Simulation summary

hexagonal GdRh3Hg3Ge4 [P-6m2, #187] | PBE+U | magnetic moment: 0.65 μB per atom
tetragonal Sn5ZnO6 [P4mm, #99] | PBE+D3(BJ) | formation energy per atom: -1.29 eV per atom
full-Heusler MnCo2Ge | DFT-LDA | magnetic moment: 1.25 μB per atom [lab value: saturation moment per atom = 1.28 μB]
ZrSnSe2Te2, isolated sheet | DFT (PBEsol) | near-Fermi-level density of states (DOS, window half-width ≈ 0.2 eV): 0.284 states/eV per atom
trigonal Zn2SSe [P3m1, #156], (0001)-plane biaxial strain: +1%, cell clamped out of plane | DFT (PBE) | electron effective mass: 0.13 mₑ
orthorhombic AgTlS [Pnma, #62] | AM05 | electron effective mass: 0.33 mₑ
monoclinic SnWO5 [Pm, #6] | PET-OMat-S (machine-learned potential) (remark: without LO-TO splitting) | highest Γ-point phonon frequency: 839 1/cm
WMoO6 [P21], +3% uniaxial strain along [010], other dimensions held | PBE0@PBE | calculated direct gap Eg,dir: 3.648 eV
monoclinic GaAl2B3N6 [Cm, #8] | PBE+D3(BJ) | lattice parameter along the a axis: 10.99 Å | b-axis lattice constant: 2.707 Å | cell length c: 8.511 Å | volumetric mass density: 3.738 g/cm3 | average nearest-neighbor distance: 1.610 Å | conventional unit cell angle β: 122.6 °
rhombohedral ZrCr4N5 [R-3m, #166] | MACE-MPA-0 (machine-learned potential) (remark: without LO-TO splitting) | highest Γ-point phonon frequency: 463 1/cm
orthorhombic Ga3Al2As2Sb3 [Imm2, #44] | r2SCAN meta-GGA | calculated bandgap energy: 0.71 eV
orthorhombic Eu2MgO3 [Immm, #71], biaxial ε∥ = -1.6%, (010) plane | DFT (PBEsol) | lattice parameter along the a axis: 3.230 Å | b-axis lattice constant: 4.901 Å | cell length c: 10.07 Å | volumetric mass density: 7.838 g/cm3 | average nearest-neighbor distance: 2.250 Å | shortest bond length from Eu to its first coordination sphere: 2.350 Å
trigonal Cd2MgSe3 [P3m1, #156] | r2SCAN meta-GGA | directionally averaged hole effective mass (harmonic mean): 0.332 mₑ
SnGe2SiO8 [P2/m], -1% biaxial strain in the (001) plane | DFT (PBEsol) | E_strained − E_unstrained: 2.223 meV/atom | mean in-plane normal stress in the tension-positive convention: -3.461 GPa
orthorhombic Pd5IrGeSi2 [Amm2, #38], biaxial ε∥ = -3%, (010) plane | r2SCAN meta-GGA | lattice parameter along the a axis: 3.605 Å | b-axis lattice constant: 11.36 Å | cell length c: 6.339 Å | volumetric mass density: 10.91 g/cm3 | average nearest-neighbor distance: 2.436 Å | shortest bond length from Si to its first coordination sphere: 2.339 Å
orthorhombic Ta2O5 (tantalum pentoxide) [Pmmn, #59] | HSE06@PBE | calculated bandgap energy: 4.17 eV [lab value: Ta2O5 (phase not stated): band gap = 3.9 eV]
Nb2AsP [Imm2], -0.8% biaxial strain in the (001) plane | vdW-DF-C09 | average volume per atom: 16.5 A^3/atom
diamond cubic tin | optB88-vdW (remark: without LO-TO splitting) | highest Γ-point phonon frequency: 163 1/cm [lab value: Sn (alpha (diamond cubic), Fd-3m): highest zone-centre phonon = 196.7 cm⁻¹ (film, 300 K, Raman mapping)]
monoclinic ZrCl4 (zirconium tetrachloride) [P2/c, #13], ε_[010] = -1.5%, uniaxial | PBE+D3(BJ) | first-shell Zr bond distance (max.): 2.673 Å | mean transverse strain ε_trans: 0.343 %
WMoS2Se2 [Pm], -1.5% biaxial strain in the (001) plane | PBE+D3(BJ) | directionally averaged hole effective mass (harmonic mean): 0.849 mₑ | E_strained − E_unstrained: 7.072 meV/atom | mean in-plane normal stress in the tension-positive convention: -4.062 GPa
rhombohedral YSc2Al2N5 [R3m, #160] | RPBE | directionally averaged hole effective mass (harmonic mean): 0.437 mₑ
trigonal Co4Ni3Al7 [P3m1, #156] | DFT (PBE) | average volume per atom: 12.9 A^3/atom
rhombohedral Ba2BiTaO6, biaxial ε∥ = +1%, (0001) plane | DFT (PBEsol) | E_strained − E_unstrained: 2.100 meV/atom | mean in-plane normal stress in the tension-positive convention: 2.318 GPa
orthorhombic TlGaTeSe [Ama2, #40] | DFT (PBEsol) | average volume per atom: 27.5 A^3/atom
L21 TiFe2Sn, biaxial ε∥ = -1.6%, (001) plane | DFT (PBEsol) | near-Fermi-level density of states (DOS, window half-width ≈ 0.2 eV): 0.257 states/eV per atom | average band velocity magnitude at EF: 1.608 10⁵ m/s | E_strained − E_unstrained: 9.330 meV/atom | mean in-plane normal stress in the tension-positive convention: -6.564 GPa
rhombohedral MgZnO2 [R-3m, #166], ε_[0001] = -3%, uniaxial | DFT (PBEsol) | lattice parameter along the a axis: 3.030 Å | cell length c: 14.18 Å | volumetric mass density: 5.377 g/cm3 | average nearest-neighbor distance: 2.102 Å | shortest bond length from O to its first coordination sphere: 2.093 Å | first-shell O bond distance (max.): 2.129 Å
trigonal InFeSeTe [P3m1, #156] | rev-vdW-DF2 | average volume per atom: 25.5 A^3/atom
AlB2-type titanium diboride [P6/mmm, #191] | DFT (PBE) | K0: 253 GPa [lab value: bulk modulus = 252 GPa (hexagonal, from single-crystal elastic constants)]
rock-salt cupric oxide | LAK | near-Fermi-level density of states (DOS, window half-width ≈ 0.4 eV): 0.725 states/eV per atom
cubic SnO (tin monoxide) [Fm-3m, #225] | r2SCAN meta-GGA | average volume per atom: 16.3 A^3/atom [lab value: SnO (P4/nmm): volume = 18.13 Å³/atom (296 K, diffraction)]
tetragonal HgBa2CdO4 [P4/mmm, #123] | SevenNet-l3i5 (machine-learned potential) | average volume per atom: 21.5 A^3/atom
rhombohedral Cd2AsI [R3m, #160] | DFT (PBEsol) | lattice parameter along the a axis: 4.480 Å | cell length c: 22.55 Å | volumetric mass density: 5.425 g/cm3 | average nearest-neighbor distance: 2.662 Å